Calculated properties

orthorhombic hafnium silicate (space group Cmmm, #65), (010) slab, 13.0 Å thick film; HSE06@PBE; VBM depth below vacuum 8.5 eV
LiGaS2 (space group Pmn21), (100) surface, 13.3 Å film; DFT (LDA); VBM depth below vacuum 6.1 eV
trigonal tin dioxide (space group P3₁21, #152); MACE-MPA-0 (machine-learned potential); volume per atom 19 Å3/atom; vs measured: SnO2 (P42/mnm): volume 11.92 Å³/atom (diffraction)
Mo3ReS8 (space group Pmm2), neutral Mo vacancy (site 2 of 3), 24-atom cell, from the pure elements; r2SCAN+D3(BJ)-ATM; formation energy E_f 4.9 eV
trigonal Al₂PAs (space group P3m1, #156), (112̄0) slab, 4.0 Å thick film; HSE06@PBE; VBM depth below vacuum 6.3 eV
chalcopyrite AgGaS2 (space group I-42d), Zn substituting for Ga, 1 in 8; PBE+D3 (remark: doubtful: it includes the strain energy of another functional's geometry); substitution energy 1.0 eV
CdCl2, sheet; DFT (LDA); VBM depth below vacuum 8.1 eV
orthorhombic Zr₃Ti₅N₄ (space group Amm2, #38); DFT-PBE (remark: doubtful: it includes the strain energy of another functional's geometry); formation energy -1.3 eV/atom
lanthanum trialuminide, (0001) thin film, film thickness ~9 Å; DFT-HSE06 (remark: doubtful: this k-mesh is coarse for a metal); vacuum work function 3.0 eV
hexagonal SbNbS₄ (space group P6̄m2, #187); PBE+D3(BJ) (remark: doubtful); electronic DOS in a window of about ±0.4 eV centered on the Fermi energy 0.565 states/eV per atom
KSbS2 (space group C2/c), (001) surface, 5.9 Å film; r2SCAN+rVV10 (remark: doubtful: it includes the strain energy of another functional's geometry); γ_surf 0.2 J m-2
willemite-II silicon nitride (space group I4̄3d, #220), In_Si center, 16.7% In-doped; DFT-PBEsol; a-axis lattice constant 6.669 Å; ⟨d⟩ from the doped site to its 4 NNs 2.023 Å; relative change in volume per atom 10.19 %
orthorhombic AlB₂N₂P (space group Imm2, #44), (100) slab, 6.7 Å thick film; DFT-r2SCAN (remark: doubtful: it includes the strain energy of another functional's geometry); γ_surf 0.6 J m-2
cubic magnesium phosphide (space group Ia3̄, #206), Ge_P center (site 2 of 2), sublattice concentration 1/16; DFT-PBE; substitution energy 2.5 eV
GeBi2Sb2Te7 (space group P3m1), neutral Sb vacancy (site 1 of 2), 36-atom cell; rev-vdW-DF2; mean outward relaxation of the nearest neighbours around the defect -0.076 Å; maximum host-atom displacement 0.158 Å
rhombohedral SnCSi₆ (space group R3m, #160); DFT-PBEsol; a-axis lattice constant 7.471 Å; unit-cell edge length c 9.263 Å
SnSi5 (space group P-3m1), neutral Si vacancy (site 2 of 5), 36-atom cell, Si-rich; vdW-DF-C09 (remark: doubtful: it includes the strain energy of another functional's geometry); formation energy E_f 0.7 eV
tetragonal CuIn₂PS₂ (space group I4̄m2, #119), (100) slab, 6.0 Å thick film; DFT-PBEsol; average distance from each atom to its closest neighbor 2.375 Å; height difference between the highest and lowest nuclei in the film 4.622 Å; shortest interatomic distance d_min 2.229 Å
HfPtS2Te2 (space group Pm), sheet, 1 layer; rev-vdW-DF2; formation energy -0.7 eV/atom
rhombohedral Ge₄Si₃ (space group R3m, #160), V_Ge× center (site 6 of 8), 42-atom host supercell; DFT-PBEsol; mean outward relaxation of the nearest neighbours around the defect -0.452 Å; maximum host-atom displacement 0.486 Å
L12 Pd₃Fe, (111) slab, 11.0 Å thick film; DFT-PBEsol; average distance from each atom to its closest neighbor 2.633 Å; height difference between the highest and lowest nuclei in the film 8.848 Å; shortest interatomic distance d_min 2.603 Å
monoclinic CoCu (space group C2/m, #12), (100) slab, 8.2 Å thick film; MEAM (force field); γ_surf 1.4 J m-2
TaW3Si8 (space group Fmmm); DFT-PBE; a-axis lattice constant 6.480 Å; cell length b 6.482 Å; unit-cell edge length c 15.91 Å
3R-MoS2 (space group R3m), sheet, 3 layers; DFT-r2SCAN (remark: doubtful); VBM depth below vacuum 5.5 eV; vs measured: MoS2 (2H monolayer, P63/mmc): ionisation energy 6.02 eV (monolayer, UPS)
rhombohedral arsenic, (112̄0) slab, 9.5 Å thick film; vdW-DF2; vacuum work function 4.9 eV; vs measured: As (R-3m): work function 4.79 eV (photoelectric)
rhombohedral InGaO₃ (space group R3̄, #148), (0001) slab, 14.3 Å thick film; MACE-MPA-0 (machine-learned potential); γ_surf 1.2 J m-2
wurtzite GaAs (space group P63mc); GLLB-SC; calculated lowest direct bandgap 1.020 eV; vs measured: GaAs (zincblende, F-43m): band gap 1.4 eV
triclinic Ca₄Zr₄S₇O₅ (space group P1, #1); SevenNet-l3i5 (machine-learned potential); Debye temperature derived from elastic moduli 338.7 K
Li2VMoO4 (space group C2/m); DFT-PBEsol (remark: without LO-TO splitting); maximum zone-center phonon frequency (no LO-TO splitting) 648 cm-1
tetragonal RuPd₄AlI₂ (space group I4/mmm, #139), two-dimensional structure, N = 2 layers; DFT-PBE; electronic DOS in a window of about ±0.2 eV centered on the Fermi energy 0.842 states/eV per atom
orthorhombic ZrPtGe₂ (space group Pmn2₁, #31); DFT (LDA); electronic DOS in a window of about ±0.2 eV centered on the Fermi energy 0.374 states/eV per atom
tetragonal RhCuAl₄ (space group I422, #97); DFT-PBEsol; a-axis lattice constant 5.979 Å; unit-cell edge length c 4.996 Å; density 5.102 g/cm3; average distance from each atom to its closest neighbor 2.539 Å; shortest interatomic distance d_min 2.498 Å